Simulation summary

| Compound | Symmetry | experimental value | Theory | λe-ph |
|---|---|---|---|---|
| Ba₂ZnGeSi₂ | Imm2 | - | linear response in PBEsol | 0.58 |
| Zr₂Sn | P4/nmm | - | linear response in PBEsol | 0.46 |
| Nb₂CuZn₃ | R3̄m | - | linear response in r2SCAN | 0.36 |
| copper disulfide | Pa3̄ | electron–phonon coupling constant 0.47 (by McMillan's formula, from Tc and the Debye temperature) | linear response in PBEsol | 0.50 |
| Zr4Cu3 | P6/mmm | - | linear response in PBEsol | 1.98 |
| In₃Pb | R3̄m | - | linear response in PBEsol | 1.23 |
| LiLaBe₄C₄ | P4/mmm | - | linear response in PBEsol | 0.71 |
| Ac₂Cu | I4/mmm | - | linear response in PBEsol | 1.08 |
| Na3Ra5Pt | I4mm | - | linear response in PBEsol | 0.20 |
| TlCu4S3 | P4/mmm | - | linear response in r2SCAN | 0.38 |
| NiCuAl₃ | P3m1 | - | linear response in PBEsol | 0.14 |
| CaIn₂ | P6₃/mmc | - | linear response in r2SCAN | 0.11 |
| TaPt2 | Immm | - | linear response in PBEsol | 0.40 |
| Lu₂RuZn | Fm3̄m | - | linear response in PBEsol | 0.34 |
| YAl₂Si₂ | P3̄m1 | - | linear response in PBEsol | 0.26 |
| MgRhSb | F4̄3m | - | linear response in r2SCAN | 0.51 |
| SrIn₂Ga₂ | I4/mmm | - | linear response in PBEsol | 0.35 |
| TaHgPbBi | P4/nmm | - | linear response in PBEsol | 0.99 |
| Ti₂O₃F | P4/mmm | - | linear response in PBEsol | 0.32 |
| Ti4NbC4N | R-3m | - | linear response in PBEsol | 0.42 |
| Li₂CdTl | Fm3̄m | - | linear response in PBEsol | 0.56 |
| CaIrAl | Cmcm | - | linear response in r2SCAN | 0.38 |
| LiZr₂TcIn₂ | P4/mmm | - | linear response in PBEsol | 0.84 |
| CoCuBe₂ | P4/mmm | - | linear response in r2SCAN | 0.17 |